revPBE predicts that ordered Hf0.25Ti0.75N (P4/mmm) (+1% biaxial strain in the (001) plane) has a calculated band gap E_g of 0.00 eV.
PBE+D3 gives ordered MgSe0.25Te0.75 (Cm) (+3% biaxial strain in the (001) plane) a calculated band gap E_g of 1.81 eV.
DFT-LDA gives Sn6SSe3Te2 (C2/m) (+1.2% biaxial strain in the (001) plane) a calculated band gap E_g of 0.00 eV.
When unstrained BaTiO3 (Pm-3m) is measured, the band gap is 3.41 eV (thermal gap from high-temperature equilibrium conductivity (above 600 C), conductivity minimum vs PO2). DFT (PBEsol) gives cubic BaTiO3 (Pm-3m) (-0.8% biaxial strain in the (001) plane) a calculated band gap E_g of 1.76 eV.
In the lab, Cd0.5Zn0.5S0.5Se0.5 (wurtzite, P63mc) shows a band gap of 2.45 eV (film, 300 K, optical transmission). HSE06 hybrid DFT gives ordered Cd0.5Zn0.5S0.5Se0.5 (P3m1) a calculated band gap E_g of 1.67 eV.
DFT-LDA predicts that ordered Ge0.25Si0.75O2 (P2/m) (+2% biaxial strain in the (001) plane, other dimensions held) has a calculated band gap E_g of 2.67 eV.
r2SCAN meta-GGA predicts that HfMn2 (P63/mmc) has a calculated band gap E_g of 0.00 eV.
DFT-LDA predicts that ordered Sn0.5Si1.5GeC (R3m) has a calculated band gap E_g of 0.00 eV.
Experiment gives TiSi2 (Fddd) at ambient pressure a band gap of 0 eV (a metal, no gap). DFT (PBE) gives C54-TiSi2 (at 16 GPa) a calculated band gap E_g of 0.00 eV.
Experiment gives In0.5Al0.5N (alloy, wurtzite, P63mc) an optical gap of 2.56 eV (film, sputtered on sapphire, degenerate n-type 10^20-10^21 cm-3, Burstein-Moss shifted). PBE0 gives ordered In0.5Al0.5N (P3m1) a calculated band gap E_g of 2.81 eV.
HSE06 hybrid DFT gives a sheet of BiSbBr6 a calculated band gap E_g of 3.30 eV.
HSE06@PBE gives ordered SnGeTe2.25S0.75 (P1) (-1.5% uniaxial strain along [100]) a calculated band gap E_g of 0.72 eV.
GLLB-SC predicts that Y2InN3 (P-3m1) (+2% uniaxial strain along [0001]) has a calculated band gap E_g of 2.05 eV.
HSE06@PBE gives RbNaHI (P4mm) (+2% uniaxial strain along [001]) a calculated band gap E_g of 4.28 eV.
Measurements on GaN (P63mc) find a band gap of 3.5 eV (wurtzite). GW (G0W0 from PBE) gives wurtzite GaN (P63mc) a calculated band gap E_g of 2.91 eV.
DFT (PBEsol) gives Na2TeO3 (Pma2) (+1.5% uniaxial strain along [100], other dimensions held) a calculated band gap E_g of 2.52 eV.
HSE06@PBE gives anti-Ruddlesden-Popper Ca4Sb2O (I4/mmm) (+1.6% biaxial strain in the (001) plane) a calculated band gap E_g of 1.61 eV.
PBE+D3(BJ) predicts that BiSbSe2I2 (Pmn21) (-1.5% biaxial strain in the (010) plane) has a calculated band gap E_g of 1.33 eV.
DFT (PBE) predicts that ZrNbN2 (P3m1) (+2.25% shear strain between [11-20] and [1-100]) has a calculated band gap E_g of 0.00 eV.
HSE06@PBE gives ordered Na0.5Li0.5IrO2 (P2/m) (+2.4% biaxial strain in the (010) plane, other dimensions held) a calculated band gap E_g of 2.75 eV.
In experiments on Ga2O3 (β, C2/m), the band gap is 4.7 eV. LAK predicts that Rh2O3(II)-type Ga2O3 has a calculated band gap E_g of 3.47 eV.
DFT (PBEsol) gives TiWO5 (I4mm) a calculated band gap E_g of 0.72 eV.
As measured, Mg0.5Zn0.5O (alloy) has a band gap of 4.5 eV (film). GW (G0W0 from PBE) predicts that ordered Mg0.5Zn0.5O (P-4m2) (+1.2% biaxial strain in the (100) plane) has a calculated band gap E_g of 3.46 eV.
Experiment gives CdS (P63mc) a band gap of 2.58 eV (at 1.3 K). DFT (PBEsol) predicts that NaCl-type CdS (remark: doubtful: the gap is so narrow that the bands may be crossed or inverted) has a calculated band gap E_g of 0.06 eV.
As measured, GeSb4Te7 (amorphous) has an optical gap of 0.5 eV (film, optical transmission). DFT-LDA predicts that trigonal GeSb4Te7 (remark: doubtful: the gap is so narrow that the bands may be crossed or inverted) has a calculated band gap E_g of 0.08 eV.
In the lab, SiC (R3m) shows a band gap of 2.73 eV (24-layer polytype, the lowest indirect exciton gap, at an unstated temperature). DFT-LDA predicts that 24R-SiC (R3m) has a calculated band gap E_g of 1.75 eV.
As measured, unstrained TiO2 (rutile, P42/mnm) has a band gap of 3.0 eV (bulk). r2SCAN meta-GGA predicts that rutile TiO2 (P42/mnm) (-1.5% biaxial strain in the (001) plane) has a calculated band gap E_g of 2.23 eV.
r2SCAN+rVV10 gives La2TiGaO6 (P4/mmm) (at 5 GPa) a calculated band gap E_g of 0.00 eV.
GW (G0W0 from PBE) predicts that HgZn3S4 (P3m1) (+1.5% biaxial strain in the (0001) plane) has a calculated band gap E_g of 1.46 eV.
As measured, unstrained Cd2ZnSe3 (alloy, P63mc) has a band gap of 1.99 eV (295 K, photoluminescence). HSE06@PBE predicts that Cd2ZnSe3 (I-4m2) (+1% biaxial strain in the (001) plane) has a calculated band gap E_g of 1.53 eV.
DFT (PBE) gives a 2D form of ordered In0.5Ga0.5S (+1.5% uniaxial strain in its plane, at right angles to a shortest lattice vector) a calculated band gap E_g of 1.84 eV.
PBE+D3(BJ) gives ordered W0.5Mo0.5Se1.25Te0.75 (P3m1) (+3.6% shear strain between [11-20] and [1-100]) a calculated band gap E_g of 0.26 eV.